Calculated properties

Mo2RhC [P6_3/mmc] was studied in OFR2 (remark: doubtful: it includes the strain energy of another functional's geometry), where its formation energy from the elements equals -0.06 eV/atom. As measured, unstrained Li3CeBi2 (P-3m1) has a = 4.679, c = 7.478 Å (200 K, diffraction). Within PBEsol, Li3CeBi2 [P-3m1] (+1.5% biaxial strain in the (10-10) plane) is found to have a unit-cell parameter c of 7.480 angstrom, a calculated density of 6.809 g cm⁻³, an average nearest-neighbour interatomic distance of 2.886 angstrom, a shortest Ce–X distance (X in the first shell) of 3.269 angstrom, a distance from cerium to the furthest atom in its first coordination sphere of 3.792 angstrom and an out-of-plane strain normal to (10-10) of -0.769 %. Within r2SCAN, Ag2NaInBr4 [P2/m] (on the lattice of K2NaInBr4) (remark: without LO-TO splitting) is found to have an ω_max(Γ) of 138 1/cm. Within PET-OMat-S (machine-learned potential), Ni3InAl2 [P4/mmm] is found to have a modulus of rigidity (Hill average) of 62.59 GPa, a VRH-averaged elastic modulus E of 163.1 GPa, a stiffness matrix element C11 of 186.2 GPa, a stiffness matrix element C12 of 125.2 GPa, a stiffness matrix element C13 of 102.0 GPa and a stiffness matrix element C33 of 213.2 GPa. Experimentally, Cu2SnTe3 (tetragonal) has a density of 6.27 g/cm³ (calculated from X-ray cell). Cu2SnTe3 [Cm] was studied in r2SCAN, where its lattice parameter a equals 7.484 angstrom, its length of lattice vector b equals 12.98 angstrom, its unit-cell parameter c equals 4.363 angstrom, its calculated density equals 6.060 g cm⁻³, its average nearest-neighbour interatomic distance equals 2.610 angstrom and its average distance between Sn and its 4 nearest neighbours equals 2.825 angstrom. YLuPSbO8 [I-4m2] was studied in SevenNet-0+D3(BJ) (machine-learned potential), where its formation energy from the elements equals -2.74 eV/atom. Ca3MgCu2 [P4/mmm] was studied in HSE06, where its calculated Eg equals 0.00 eV. Within PBEsol, Cs3RbAu4 [Pm-3m] is found to have a stiffness matrix element C44 of 1.85 GPa, a Poisson's ratio (Voigt–Reuss–Hill average) of 0.317, a polycrystalline longitudinal sound velocity of 1.640 km s⁻¹, a transverse elastic wave velocity in the polycrystal of 0.848 km s⁻¹ and a Debye characteristic temperature from elastic data of 79.96 K.